formula & symmetry & theory & volume [Å³/atom] & measured \\
\hline
TcAl6 & Cmcm & r²SCAN & 16 & - \\
Rh2P & No. 225 & GGA-PBE & 14 & volume 13.85 Å³/atom (diffraction) \\
Pd4Sn & No. 87 & r²SCAN & 16 & - \\
La2Sb3Te & No. 115 & r²SCAN+rVV10 & 31 & - \\
Lu2ThZrSb2 & No. 17 & r²SCAN+rVV10 & 26 & - \\
NaLiMgSe2 & No. 156 & HSE & 22 & - \\
PtPb2 & Fm-3m & r²SCAN & 26 & - \\
HoOsIrP2 & No. 129 & r²SCAN & 16 & - \\